DFT results

Compound & Symmetry & Functional & Remark & Theoretical bandgap energy [eV] & measured \\
\hline
ZrPtAuIn & F-43m & HSE & - & 0.0 & - \\
orthorhombic HgCdS$_{2}$ & Pnma, #62 & HSE & - & 0.9 & - \\
NiVO4 & Cm & HSE & - & 1.6 & - \\
hexagonal WMoNi$_{2}$P$_{4}$ & P$\bar{6}$m2, #187 & r²SCAN & - & 0.0 & - \\
rhombohedral MgHgBr$_{4}$ & R$\bar{3}$m, #166 & HSE & - & 3.2 & - \\
monoclinic Eu$_{2}$FeVO$_{6}$ & P2$_{1}$/c, #14 & HSE & - & 0.0 & - \\
Cs2Au2TiTe4 & C222 & HSE & - & 1.3 & - \\
monoclinic Na$_{5}$LiBr$_{6}$ & C2/m, #12 & HSE & - & 5.6 & - \\
tetragonal NdSm$_{3}$Cu$_{2}$O$_{8}$ & P4mm, #99 & r²SCAN & 4f levels left out & 0.2 & - \\
rhombohedral W$_{3}$Mo & R$\bar{3}$m, #166 & r²SCAN & - & 0.0 & - \\
tetragonal CsKLi$_{2}$Se$_{2}$ & P4mm, #99 & HSE & - & 3.2 & - \\
orthorhombic Co$_{5}$Ga$_{3}$ & Cmmm, #65 & r²SCAN & - & 0.0 & - \\
triclinic C$_{7}$H$_{7}$ClO$_{4}$ & P$\bar{1}$, #2 & HSE & - & 3.6 & - \\
NH4MnAs3S6 & R3 & HSE & - & 2.9 & band gap 2.08 eV (optical absorption edge) \\
cubic Rb$_{2}$MnCl$_{6}$ & Fm$\bar{3}$m, #225 & HSE & - & 2.0 & - \\
tetragonal LiNiInF$_{6}$ & P4$_{2}$nm, #102 & HSE & - & 5.6 & - \\